Computed values

Cs2Zn3O4 (space group Ibam)
functional: HSE
mean atomic volume: 17.4 Å^3/atom

AuScF₆ (space group P-1, #2)
functional: r²SCAN+rVV10
mean atomic volume: 18.4 Å^3/atom

CsTlBr₃ (space group Fm-3m, #225)
functional: HSEsol
mean atomic volume: 38.5 Å^3/atom

CaLaH₅ (space group P4/mmm, #123)
functional: r²SCANh
mean atomic volume: 12.3 Å^3/atom

Na₂CdGe₂S₆ (space group Fdd2, #43)
functional: r²SCAN+rVV10
mean atomic volume: 24.0 Å^3/atom
lab value: Na2CdGe2S6 (Cc): volume 23.99 Å³/atom (296 K, diffraction)

MnInO₃ (space group P6₃/mmc, #194)
functional: r²SCAN+U
mean atomic volume: 11.6 Å^3/atom

La₃TiAu₂Bi₃ (space group P6₃/mcm, #193)
functional: r²SCAN+rVV10
mean atomic volume: 27.2 Å^3/atom

MnVO4 (space group Pnc2)
functional: r²SCAN
mean atomic volume: 9.6 Å^3/atom

FeCoRhGa (space group F-43m)
functional: r²SCAN
mean atomic volume: 12.6 Å^3/atom

CsYCoSe₃ (space group Cmcm, #63)
functional: r²SCAN+rVV10
mean atomic volume: 29.2 Å^3/atom

FeO₂ (space group Pbca, #61)
functional: r²SCAN+U
mean atomic volume: 9.2 Å^3/atom
lab value: FeO2 (P1): volume 14.21 Å³/atom (diffraction)

LiCa₃Ag₂As₃ (space group Amm2, #38)
functional: GGA-PBE
mean atomic volume: 21.4 Å^3/atom

(AsCl₄)(BrCl₂) (space group P-42₁m, #113)
functional: r²SCAN+D4
mean atomic volume: 31.1 Å^3/atom

Fe₃CrO₆ (space group Pc, #7)
functional: HSE
mean atomic volume: 9.9 Å^3/atom

CuNCl (space group P-3m1, #164)
functional: r²SCAN+D3
mean atomic volume: 18.5 Å^3/atom

LiSbSe2 (space group Pnnm)
functional: r²SCAN+rVV10
mean atomic volume: 23.1 Å^3/atom

kesterite Cu₂ZnSiTe₄
functional: HSEsol
mean atomic volume: 26.0 Å^3/atom

P₄O₇ (space group P-1, #2)
functional: r²SCAN+D4
mean atomic volume: 14.2 Å^3/atom
lab value: P4O7 (P21/c): volume 15.12 Å³/atom (diffraction)

Bi2Mn2Se5 (space group P-3m1)
functional: r²SCAN
mean atomic volume: 28.3 Å^3/atom

FeCoP (space group P4/nmm, #129)
functional: GGA-PBE
mean atomic volume: 11.1 Å^3/atom

Lu₂MgHfO₆ (space group P2₁/c, #14)
functional: r²SCANh
mean atomic volume: 11.7 Å^3/atom

In₂Th₃I₁₂Cl₂ (space group C2, #5), no spin
functional: r²SCAN+rVV10
mean atomic volume: 40.2 Å^3/atom

Co₂Ga₅Ge (space group C2/m, #12)
functional: r²SCAN
mean atomic volume: 15.4 Å^3/atom

Cr₃O₂ (space group C2/m, #12)
functional: r²SCAN+U
mean atomic volume: 12.3 Å^3/atom